Computed values

| Crystal | Symmetry | Method | Superconducting temperature by isotropic Eliashberg theory [K] | experiment |
|---|---|---|---|---|
| Zr2Te | P4/nmm | isotropic Eliashberg theory in PBEsol | 0.0 | - |
| tetragonal PtCaSi₃ | I4mm, tetragonal | isotropic Eliashberg theory in PBEsol | 0.9 | superconducting temperature = 2.3 K (from the heat capacity's onset, on a polycrystal with impurity phases) |